Calculated properties

Q: What does r2SCAN give for Al6N5P (P3m1, trigonal)?
A: The volume is 11.7 Å³/atom.

Q: What does r2SCAN give for cotunnite-type calcium fluoride (ε_[010] = -1%, uniaxial)?
A: The lattice constant a is 5.951 Å, the lattice constant b is 3.528 Å, the lattice constant c is 7.015 Å, the density is 3.521 g/cm³, the mean distance to the nearest neighbour is 2.319 Å and the shortest distance from Ca to its first shell of neighbours is 2.286 Å.
Measurements on CaF2 (Pnma) find a = 6.018, b = 3.614, c = 7.023 Å (single crystal, single-crystal X-ray diffraction, on the paper's own axes). Measurements on unstrained CaF2 (cubic, Fm-3m) find a density of 3.18 g/cm³ (293 K).

Task: estimate the PBE result for TiVGe2Si2 (F222, orthorhombic) (+1.6% strain along [100], no Poisson relaxation).
Answer: density of states within about 0.2 eV of the Fermi level 0.380 states/eV per atom, energy relative to the unstrained cell 3.244 meV/atom and uniaxial stress, positive in tension 4.357 GPa

Q: What does PET-MAD-S 1.6 (machine-learned potential) give for silica (C2/c, monoclinic)?
A: The volume is 14.4 Å³/atom.
Experiment gives it a volume of 17.22 Å³/atom (diffraction).

Q: What does PBEsol give for copper thiophosphate (Pc, monoclinic)?
A: The formation energy is -0.20 eV/atom.

Q: What does PBE give for galena (PbS) (Fm-3m) (+4.5% uniaxial strain along [110])?
A: The volume is 27.6 Å³/atom.
When unstrained PbS (Fm-3m) is measured, the volume is 25.91 Å³/atom (150 K, diffraction).

Q: What does BLYP give for wurtzite AlP (P63mc) (+2% uniaxial strain along [1-100]) (remark: without LO-TO splitting)?
A: The highest zone-center phonon is 407 cm-1.

Task: estimate the TPSS result for Au2InAs (Pmn21, orthorhombic).
Answer: density of states within about 0.2 eV of the Fermi level 0.351 states/eV per atom

Q: What does PBEsol+D3(BJ) give for RbNaO (P4/nmm, tetragonal)?
A: The calculated smallest direct gap is 0.967 eV.

Q: What does PBE+D3(BJ) give for Li2O (Fm-3m)?
A: The elastic constant C44 is 68.39 GPa, the Poisson's ratio (Hill average) is 0.166, the longitudinal speed of sound in a polycrystal is 9.586 km/s, the transverse speed of sound in a polycrystal is 6.066 km/s and the elastic Debye temperature is 1005 K.
Experiment gives it a C44 of 59 GPa (300 K, inelastic neutron scattering).

Q: What does r²SCAN+rVV10 give for fluorite-type tin dioxide?
A: The shear modulus (Hill average) is 75.43 GPa, the Young's modulus (Hill average) is 205.2 GPa, the elastic constant C11 is 580.3 GPa, the elastic constant C12 is 77.75 GPa and the elastic constant C44 is 23.20 GPa.
When SnO2 (P42/mnm) is measured, the shear modulus is 101.8 GPa (single crystal, average of measured elastic constants) and the Young's modulus is 262 GPa (single crystal, Voigt-Reuss-Hill average of ultrasonic elastic constants).

Q: What does PBEsol give for Co4Cu (Cm, monoclinic) (ε_[100] = -1%, uniaxial)?
A: The longest distance from Cu to its first shell of neighbours is 2.488 Å and the mean transverse strain is 0.314 %.

Q: What does PBEsol give for AuAgZn6 (R-3m, rhombohedral)?
A: The calculated band gap is 0.00 eV.

Task: estimate the GFN1-xTB (tight binding) result for 6H-SiC (P63mc) (-1.6% biaxial strain in the (0001) plane).
Answer: electron effective mass 0.61 m_e
When unstrained SiC (6H, P63mc) is measured, the electron mass is 0.61 m_e.

Q: What does PBEsol give for Mn2GaB2 (Cmmm)?
A: The formation energy is -0.38 eV/atom.

Q: What does r²SCAN+D3(BJ) give for nevskite (bismuth monoselenide) (ε_biax = -1% in the (0001) plane)?
A: The volume is 29.8 Å³/atom.
As measured, unstrained BiSe (Fm-3m) has a volume of 26.87 Å³/atom (diffraction).

Task: estimate the PBE result for ScYAl2O6 (P-3m1) (-2% biaxial strain in the (0001) plane).
Answer: lattice constant a 3.292 Å, lattice constant c 11.80 Å, density 4.256 g/cm³, mean distance to the nearest neighbour 1.940 Å, shortest distance from O to its first shell of neighbours 1.868 Å and longest distance from O to its first shell of neighbours 1.901 Å

Task: estimate the MACE-MPA-0 (machine-learned potential) result for MnCrF4 (Cmmm, orthorhombic).
Answer: lowest optical phonon at the zone centre (negative if imaginary) -207.7 cm⁻¹

Q: What does rev-vdW-DF2 give for WMo2S4Se2 (P3m1, trigonal) (+2.25% strain along [1-100], no Poisson relaxation)?
A: The electron effective mass is 0.63 m_e.

Q: What does PBE give for W4Ge3Si5 (Cm, monoclinic)?
A: The density of states within about 0.4 eV of the Fermi level is 0.191 states/eV per atom.

Q: What does MACE-MPA-0+D3(BJ) (machine-learned potential) give for MgZn2In2O6 (R3m) (+1.6% biaxial strain in the (0001) plane)?
A: The volume is 13.3 Å³/atom.

Q: What does WC give for Sc3InN4 (Pm-3m) (-1.6% biaxial strain in the (001) plane) (remark: doubtful: the gap is so narrow that the bands may be inverted)?
A: The electron effective mass is 0.28 m_e.

Q: What does PBE+D3(BJ) give for Li2GeO3 (Cmc21)?
A: The formation energy is -2.01 eV/atom.

Q: What does r²SCAN+D3(BJ) give for WMo3SeTe7 (Pm, monoclinic) (ε_biax = +0.8% in the (001) plane)?
A: The calculated band gap is 0.00 eV.

Task: estimate the WC result for AlInN2 (P4/nmm) (remark: doubtful: it includes the strain energy of another functional's geometry).
Answer: formation energy -0.43 eV/atom

Q: What does PBEsol give for molybdenum (at a pressure of 8 GPa)?
A: The density of states within about 0.2 eV of the Fermi level is 0.606 states/eV per atom, the mean Fermi velocity is 8.269 10⁵ m/s and the melting point is 3063 K.
In experiments on Mo (Im-3m) at ambient pressure, the melting point is 2890 K (marked uncertain).

Task: estimate the PBE result for Cs2RbYF6 (Fm-3m, cubic).
Answer: lowest optical phonon at the zone centre (negative if imaginary) -73.59 cm⁻¹

Q: What does SevenNet-l3i5 (machine-learned potential) give for Ga2AlAs3 (Imm2, orthorhombic) (ε_biax = +1% in the (001) plane)?
A: The energy relative to the unstrained cell is 1.255 meV/atom and the mean in-plane stress, positive in tension is 0.843 GPa.

Q: What does SevenNet-l3i5 (machine-learned potential) give for KScHf2O6 (Amm2, orthorhombic)?
A: The volume is 14.0 Å³/atom.

Q: What does RPBE give for barium (P63/mmc, hexagonal) (remark: doubtful)?
A: The mean Fermi velocity is 1.901 10⁵ m/s.

Task: estimate the MS2 result for BaAl2HfO6 (P4/mmm, tetragonal).
Answer: electron effective mass 0.54 m_e

Q: What does MACE-MPA-0 (machine-learned potential) give for CaFeOS (Cmc21, orthorhombic) (at a pressure of 2 GPa) (remark: doubtful: it relaxed to a cell whose proportions differ from the given one's by over 8%)?
A: The volume is 17.7 Å³/atom.
When CaFeOS (P63mc) at ambient pressure is measured, the volume is 17.29 Å³/atom (293 K, diffraction).